Ba2Mg2P2O (I4/mmm)
functional: GAM
theoretical lowest direct bandgap: 0.646 eV

Cu3AgGe2S4Te2 (P1)
functional: MACE-MPA-0 (machine-learned potential)
transverse wave speed cT in a polycrystalline solid: 1.904 km/s
Debye characteristic temperature from elastic data: 225.1 K

Ga (R-3m)
functional: HSE
remark: without LO-TO splitting
maximum zone-center phonon frequency (no LO-TO splitting): 280 cm^-1
experimental value: Ga (Cmce): highest zone-centre phonon = 246 cm⁻¹ (Raman scattering)

LaRuZnB2 (I-4m2)
functional: GGA-PBEsol
remark: without LO-TO splitting
maximum zone-center phonon frequency (no LO-TO splitting): 491 cm^-1

YPdP (No. 194), biaxially strained by +1% in the (0001) plane
functional: r²SCAN+rVV10
density of electronic states g(E) within roughly 0.2 eV on either side of the Fermi level: 0.312 states/eV per atom
strain energy Es: 2.713 meV atom⁻¹
mean in-plane stress (negative in compression): 2.443 GPa

La2RhAu (No. 160)
functional: PET-MAD-S 1.6 (machine-learned potential)
second-order elastic constant C44: 22.11 GPa
Poisson's ratio (Voigt–Reuss–Hill average): 0.396
longitudinal wave speed cL in a polycrystal: 2.990 km/s
transverse wave speed cT in a polycrystalline solid: 1.240 km/s
Debye characteristic temperature from elastic data: 138.5 K

Al2Se3 (Cc), +1% biaxial strain in the (001) plane
functional: r²SCAN
a: 11.94 angstrom
lattice parameter b: 6.844 angstrom
lattice parameter c: 7.389 angstrom
crystal density: 3.749 g cm⁻³
avg. NN distance rNN: 2.363 angstrom
minimum distance from Al to its nearest neighbors: 2.317 angstrom
experimental value: unstrained Al2Se3 (monoclinic, Cc): density = 3.91 g/cm³

YFe2Ga2C (No. 123)
functional: r²SCAN
E_f: -0.23 eV per atom

Sn2Si3Ge3 (No. 8)
functional: GGA-PBEsol
E_f: 0.06 eV per atom

HfZrRu2Bi2 (No. 115)
functional: r²SCAN
density of electronic states g(E) within roughly 0.2 eV on either side of the Fermi level: 1.221 states/eV per atom

Ba3Hf2O7 (I4/mmm), +1.5% biaxial strain in the (100) plane, other dimensions held
functional: GGA-PBEsol
static dielectric constant ε0: 44.7

Ba2Sr2Pd (P4/mmm)
functional: r²SCAN
E_f: -0.27 eV per atom

NbPd (No. 51)
functional: HISS
remark: without LO-TO splitting
maximum zone-center phonon frequency (no LO-TO splitting): 224 cm^-1

antifluorite Li2O, biaxially strained by +2.4% in the (110) plane
functional: rigid-ion Morse (force field)
strain energy Es: 6.282 meV atom⁻¹
mean in-plane stress (negative in compression): 4.946 GPa

RhNiCuAl3 (No. 38)
functional: MACE-MPA-0 (machine-learned potential)
bulk modulus: 147 GPa

TaHfW3 (No. 107)
functional: SevenNet-l3i5 (machine-learned potential)
second-order elastic constant C44: 64.87 GPa
Poisson's ratio (Voigt–Reuss–Hill average): 0.392
longitudinal wave speed cL in a polycrystal: 4.118 km/s
transverse wave speed cT in a polycrystalline solid: 1.736 km/s
Debye characteristic temperature from elastic data: 224.7 K

Bi2LuO4F (No. 12)
functional: r²SCAN
remark: without LO-TO splitting
maximum zone-center phonon frequency (no LO-TO splitting): 537 cm^-1

2H-NbSe2 (No. 194), biaxially strained by +1.5% in the (0001) plane
functional: r²SCAN+D3(BJ)
remark: without LO-TO splitting
maximum zone-center phonon frequency (no LO-TO splitting): 289 cm^-1

LaSc3N4 (No. 187)
functional: GGA-PBEsol
mean atomic volume: 15.3 A^3/atom

CdHg4Se2STe2 (No. 8)
functional: SG4
maximum zone-centre vibrational frequency of the computational cell: 245.2 cm^-1
mixing energy relative to CdHg4Se3Te2 and CdHg4S3Te2 in the Cm structure: 2.530 meV atom⁻¹

Ge2Se3S (No. 42)
functional: GGA-PBEsol
E_f: -0.05 eV per atom

Hg5Se3Te2 (No. 12)
functional: GGA-PBEsol
density of electronic states g(E) within roughly 0.2 eV on either side of the Fermi level: 0.442 states/eV per atom

AgLi2LaP2 (No. 164)
functional: DFT-LDA
G_VRH: 26.86 GPa
Young's modulus (Voigt–Reuss–Hill average): 72.04 GPa
second-order elastic constant C11: 140.9 GPa
second-order elastic constant C12: 40.99 GPa
second-order elastic constant C13: 41.46 GPa
second-order elastic constant C33: 150.2 GPa

V2H (No. 12)
functional: GGA-PBEsol
E_f: -0.20 eV per atom